Simulation summary

1. Na2CsNbO4 (I-42m): r²SCAN+D3(BJ) calculated smallest direct gap 4.591 eV
2. CaCu4P2 (R-3m), +1% (0001) biaxial strain: r²SCAN+D3(BJ)-ATM density of states within about 0.2 eV of the Fermi level 0.170 states/eV per atom, energy relative to the unstrained cell 2.341 meV/atom, mean in-plane stress, positive in tension 2.486 GPa
3. Ga3BiSe4Te2 (Cm): r2SCAN meta-GGA calculated band gap 0.0 eV
4. Na3Tl2InO6 (C2/m): HSE06 hybrid DFT calculated smallest direct gap 2.318 eV
5. TiNiSi (C2/m): r²SCAN+rVV10 volume 13 Å³/atom; vs expt.: TiNiSi (Pnma): volume 13.19 Å³/atom (diffraction)
6. SnTeSe4 (C2/m): r²SCAN+D3(BJ) (remark: without LO-TO splitting) highest zone-center phonon frequency 243 cm-1
7. ScAlN2 (R3m), +3% biaxial strain in the (0001) plane, other dimensions held: DD-RSH-CAM calculated smallest direct gap 4.541 eV
8. ordered HgSe0.5S0.5 (C2/m): HSE06 hybrid DFT calculated smallest direct gap 0.918 eV, hole mass (harmonic mean over directions) 0.425 m_e